{"compound": "Ba2VS4 (barium vanadium sulfide)", "space_group": "Pnma", "method": "r2SCAN", "remark": "the magnetic order is undecided", "maximum magnetic moment on an individual atom [μB]": 0.86, "μ0M [T]": 0.06, "magnitude of the spin polarization at the Fermi level [%]": 100, "lowest energy among non-FM spin configurations, referenced to FM [meV per magnetic atom]": 4}
{"compound": "Eu3V2O7 (europium vanadium oxide)", "space_group": "I4/mmm", "method": "r2SCAN", "remark": "the magnetic order is undecided", "maximum magnetic moment on an individual atom [μB]": 6.62, "μ0M [T]": 0.54, "magnitude of the spin polarization at the Fermi level [%]": 21, "lowest energy among non-FM spin configurations, referenced to FM [meV per magnetic atom]": -6}
{"compound": "Rb2CdSnTe4 (rubidium cadmium tin telluride)", "space_group": "I-42m", "method": "r2SCAN+rVV10", "compression modulus [GPa]": 20}
{"compound": "Ca6Sn2NF", "space_group": "Fm-3m", "system": "(110) surface plane", "method": "r2SCAN", "E_surf [J/m2]": 0.9}
{"compound": "Li2ZnGeS4", "space_group": "Pc", "method": "r2SCAN", "net spin moment [μB/atom]": 0.0}
{"compound": "Ag16Sn7MoTe16Se8", "space_group": "Pm", "method": "r2SCAN+rVV10", "G [GPa]": 11, "E-modulus [GPa]": 31}
{"compound": "Sc2Ti2N3", "space_group": "R-3m", "method": "r2SCAN", "heat of formation [eV per atom]": -1.8}
{"compound": "beta-Na2NpO4", "system": "neutral O vacancy", "method": "r2SCAN+U", "change in net spin moment caused by a single vacancy [μB]": 0.00}
{"compound": "Nb2NiSe4 (niobium nickel selenide)", "space_group": "P-3m1", "method": "r2SCAN+rVV10", "remark": "the magnetic order is undecided", "maximum magnetic moment on an individual atom [μB]": 1.00, "μ0M [T]": 0.15, "magnitude of the spin polarization at the Fermi level [%]": 20, "lowest energy among non-FM spin configurations, referenced to FM [meV per magnetic atom]": 1}
{"compound": "Sc4FeAl3", "space_group": "Im-3m", "method": "r2SCAN", "mean atomic volume [Å³/atom]": 19}
{"compound": "PbCu2CdSe3S", "space_group": "Cm", "system": "(001) surface", "method": "r2SCAN", "E_surf [J/m2]": 0.3}
{"compound": "Eu7Er8TiTe16 (europium erbium titanium telluride)", "space_group": "R-3m", "method": "r2SCAN+rVV10", "remark": "4f moments left out", "net spin moment [μB/atom]": 0.3}
{"compound": "Mg2CdSeS2", "space_group": "Cmc2_1", "method": "r2SCAN+rVV10", "theoretical density [g/cm³]": 3.45, "decomposition energy ΔEd (compound minus competing phases) [meV atom⁻¹]": 59, "cohesive energy (E_coh) [eV per atom]": 3.62}
{"compound": "Al2Si2O7", "space_group": "C2/c", "method": "r2SCAN", "ionisation energy of a hydrogen-like donor [meV]": 198.9, "donor Bohr radius [Å]": 5.9, "effective static dielectric constant seen by a point charge": 6.3}
{"compound": "K2ZnGeTe4", "space_group": "I-42m", "method": "the study of doping limits (r2SCAN+rVV10, against HSE06's band edges)", "E_CBM − E_pin for n-type doping [eV]": -0.26, "p-type Fermi-level pinning energy above the valence-band maximum [eV]": 0.18, "lesser of the p-type doping limit above EV and the n-type doping limit below EC [eV]": -0.26}
{"compound": "Ga2Se5 (gallium selenide)", "space_group": "C2/m", "method": "the study of doping limits (r2SCAN+rVV10, against HSE06's band edges)", "E_CBM − E_pin for n-type doping [eV]": 0.81, "p-type Fermi-level pinning energy above the valence-band maximum [eV]": 0.32}
{"compound": "hcp Mg", "method": "r2SCAN", "theoretical density [g/cm³]": 1.79, "decomposition energy ΔEd (compound minus competing phases) [meV atom⁻¹]": -1, "cohesive energy (E_coh) [eV per atom]": 1.71, "DOS at EF [per eV per atom]": 0.37, "measured": "density 1.74 g/cm³ (hex), cohesive energy 146 kJ/mol (sublimation enthalpy)"}
{"compound": "RhSn7O16 (rhodium tin oxide)", "space_group": "R-3", "method": "r2SCANh", "maximum magnetic moment on an individual atom [μB]": 0.55, "μ0M [T]": 0.00, "lowest energy among non-FM spin configurations, referenced to FM [meV per magnetic atom]": -2}
{"compound": "Ca7CrSn4Se16 (calcium chromium tin selenide)", "space_group": "C2/m", "method": "HSEsol", "mean atomic volume [Å³/atom]": 27}
{"compound": "Mg4SiS6", "space_group": "Cc", "method": "r2SCAN+rVV10", "net spin moment [μB/atom]": 0.0}
{"compound": "hcp Hf", "system": "no spin", "method": "r2SCAN+rVV10", "mean atomic volume [Å³/atom]": 22, "measured": "Hf (P63/mmc): volume 22.38 Å³/atom (diffraction)"}
{"compound": "Sr3Al3N5", "space_group": "P-1", "method": "derived from HSE06, and from the study of self-trapping (r2SCAN, with the carrier's self-interaction removed), with any spin-orbit correction", "calculated bandgap with any SOC correction, minus the depth of the hole polaron level [eV]": 2.66}
{"compound": "Sr8Cu7ZnF32 (strontium copper zinc fluoride)", "space_group": "Immm", "method": "r2SCAN+U", "heat of formation [eV per atom]": -3.1}
{"compound": "Nd2BC", "space_group": "C2/m", "system": "(20-1) surface plane", "method": "vdW-DF3-opt2", "E_surf [J/m2]": 0.6}
{"compound": "CuRh2O4 (copper rhodium oxide)", "space_group": "I4_1/amd", "method": "HSE06", "calculated min. direct gap [eV]": 1.56, "theoretical density [g/cm³]": 7.36, "decomposition energy ΔEd (compound minus competing phases) [meV atom⁻¹]": -16}
{"compound": "Be2Sn2AsP3", "space_group": "C2", "system": "(11-1) surface plane", "method": "r2SCAN", "E_surf [J/m2]": 0.9}
{"compound": "GdV2O4 (gadolinium vanadium oxide)", "space_group": "Pnma", "method": "r2SCAN+rVV10", "G [GPa]": 95, "E-modulus [GPa]": 245}
{"compound": "Rh3Pb2Sb (rhodium lead antimonide)", "space_group": "Cmcm", "method": "r2SCAN", "theoretical density [g/cm³]": 11.63, "decomposition energy ΔEd (compound minus competing phases) [meV atom⁻¹]": 3, "cohesive energy (E_coh) [eV per atom]": 4.38, "DOS at EF [per eV per atom]": 0.46}
{"compound": "Cu16Cd8Si8TeSe24S7", "space_group": "Cm", "system": "(110) surface plane", "method": "r2SCAN", "E_surf [J/m2]": 0.5}
{"compound": "Y-Mg-Ag compound Y4MgAg3", "space_group": "Pmmm", "method": "r2SCAN", "theoretical density [g/cm³]": 5.93, "decomposition energy ΔEd (compound minus competing phases) [meV atom⁻¹]": 13, "cohesive energy (E_coh) [eV per atom]": 3.62, "DOS at EF [per eV per atom]": 0.70}
{"compound": "LaPtInH2 (lanthanum platinum indium hydride)", "space_group": "P6_3/mmc", "method": "r2SCAN", "theoretical density [g/cm³]": 9.35, "decomposition energy ΔEd (compound minus competing phases) [meV atom⁻¹]": 0, "cohesive energy (E_coh) [eV per atom]": 4.10, "DOS at EF [per eV per atom]": 0.51}
{"compound": "Th-Bi compound ThBi2", "space_group": "Pnma", "system": "(001) surface plane", "method": "r2SCAN", "E_surf [J/m2]": 0.8}